We ran r2SCAN+rVV10 on ZrTe₂ (zirconium(IV) telluride) (#186) (+2.4% [112̄0] uniaxial strain) and found that its calculated bandgap is 0.00 eV.

When hexagonal Laves phase Mn2Co3Ge (P63/mmc) (-1.5% biaxial strain in the (11-20) plane) is calculated with r2SCAN+rVV10, the calculated bandgap is 0.00 eV.

We ran HSE06 on CsLiIn₄Bi₂ (#156) and found that its calculated bandgap is 0.00 eV.

We ran HSE06@PBE on Pb₂BiTaO₆ (#12) (-2% isotropic strain within the (100) plane) and found that its calculated bandgap is 2.71 eV.

We ran revPBE0 on InGa₄P₅ (#8) (constrained to the InGa₄As₅ lattice) and found that its calculated bandgap is 2.04 eV.

We ran PBE0-1/3 on BeCd5Te6 (P3m1) and found that its calculated bandgap is 2.87 eV.

When Sn₂GeS₆ (#148) is calculated with M06-2X, the calculated bandgap is 4.69 eV.

When Ca₂Ag₂CuNi₇ (#6) is calculated with r2SCAN, the calculated bandgap is 0.00 eV.

We ran GAM on MoWB₄ (#166) (R3̄m ordering, 0% unlike pairs) and found that its calculated bandgap is 0.00 eV.

We ran HSE06 on Ag₄Au₄Al (#8) (-2% isotropic strain within the (001) plane) and found that its calculated bandgap is 0.00 eV.

We ran PBE0-1/3 on LiGeNO (#59) (constrained to the LiSnNO lattice) and found that its calculated bandgap is 3.18 eV.

When Ba₂In₂O₅ (barium indium oxide) (#46) (+2% axial strain along [010] at fixed cross-section) is calculated with DSH, the calculated bandgap is 3.06 eV. As measured, Ba2In2O5 (Ima2) has an optical gap of 2.94 eV (at an unstated temperature, by diffuse reflectance spectroscopy, on a polycrystal).